1. CdZn2S2Se (Cm), neutral O interstitial, 36-atom cell: r2SCAN calculated maximum bandgap in the neighbourhood of the Fermi energy 1.842 eV, calculated highest occupied to lowest unoccupied eigenvalue gap 1.842 eV
2. InGa3Al2Sb6 (C2), neutral Ga vacancy (site 2 of 3), 36-atom cell: MGGAC calculated maximum bandgap in the neighbourhood of the Fermi energy 1.258 eV, calculated highest occupied to lowest unoccupied eigenvalue gap 0.000 eV
3. Sr3As2 (P-3m1), Ge substituting for As, 1 in 12: HSE06 (remark: doubtful) calculated maximum bandgap in the neighbourhood of the Fermi energy 0.446 eV
4. HgP2 (P43212), Sb_P center (next to 2 P), site fraction 1/32: PBE0 calculated maximum bandgap in the neighbourhood of the Fermi energy 2.249 eV, calculated highest occupied to lowest unoccupied eigenvalue gap 2.249 eV
5. Ba2F2BrI (P4mm), neutral H interstitial, 24-atom cell: MS-B86bl calculated maximum bandgap in the neighbourhood of the Fermi energy 1.927 eV, calculated highest occupied to lowest unoccupied eigenvalue gap 1.927 eV
6. GeSb4S7 (P-3m1), Cu substituting for Ge, 1 in 4: LDA calculated maximum bandgap in the neighbourhood of the Fermi energy 0.392 eV, calculated highest occupied to lowest unoccupied eigenvalue gap 0.000 eV
7. RaSrBr4 (R-3m), neutral Ra vacancy, 24-atom cell: DD-RSH-CAM (remark: doubtful: a hybrid seldom loses a moment, so this one has probably kept a false state from its start) calculated maximum bandgap in the neighbourhood of the Fermi energy 5.572 eV, net μ_spin per cell 0.000 μB, largest atomic spin magnetic moment 0.001 μB
8. SrPbHf2O6 (Amm2), N_O center (site 4 of 4), site fraction 1/18: HSE06 calculated maximum bandgap in the neighbourhood of the Fermi energy 2.183 eV, calculated highest occupied to lowest unoccupied eigenvalue gap 2.145 eV, net μ_spin per cell 1 μB, largest atomic spin magnetic moment 0.694 μB
9. AlPS2Se2 (P222), neutral Al vacancy (next to 4 S), 24-atom cell: HSE06+D3(BJ) calculated maximum bandgap in the neighbourhood of the Fermi energy 1.527 eV, calculated highest occupied to lowest unoccupied eigenvalue gap 1.527 eV, net μ_spin per cell 1 μB, largest atomic spin magnetic moment 0.291 μB
10. Rb2AgVSe4 (Fddd): HSE06 calculated maximum bandgap in the neighbourhood of the Fermi energy 2.027 eV, calculated highest occupied to lowest unoccupied eigenvalue gap 2.027 eV
11. Cs2K2ZnSb2 (R-3m), As_Sb center, site fraction 1/8: PBE0 calculated maximum bandgap in the neighbourhood of the Fermi energy 2.120 eV, calculated highest occupied to lowest unoccupied eigenvalue gap 2.120 eV
12. SrCaSSe (R3m), neutral V_S center, 28-atom simulation cell: rev-vdW-DF2 calculated maximum bandgap in the neighbourhood of the Fermi energy 1.635 eV, calculated highest occupied to lowest unoccupied eigenvalue gap 0.174 eV
13. Mg3Cd4Se2Te5 (P1), Hg_Cd center (site 1 of 4), site fraction 1/8: HSE06 calculated maximum bandgap in the neighbourhood of the Fermi energy 1.881 eV, calculated highest occupied to lowest unoccupied eigenvalue gap 1.881 eV
14. wurtzite GaP, Fe_Ga center, site fraction 1/18: DD-PBE0 (remark: doubtful) calculated maximum bandgap in the neighbourhood of the Fermi energy 0.739 eV; vs observed: GaP (P63mc): band gap 2.19 eV (nanostructure, film, 10 K, photoluminescence excitation)
15. GaAl6P4As3 (Imm2), neutral Ga_P center (site 2 of 2), 28-atom simulation cell: HSE06 (remark: doubtful: the moment doesn't fit the electron count, so bands are partly filled on this k-mesh) calculated maximum bandgap in the neighbourhood of the Fermi energy 0.219 eV, calculated highest occupied to lowest unoccupied eigenvalue gap 0.000 eV, net μ_spin per cell 1.5 μB, largest atomic spin magnetic moment 0.271 μB
16. Cd4Se3Te (Pm): evGW@r2SCAN calculated maximum bandgap in the neighbourhood of the Fermi energy 1.169 eV, calculated highest occupied to lowest unoccupied eigenvalue gap 1.169 eV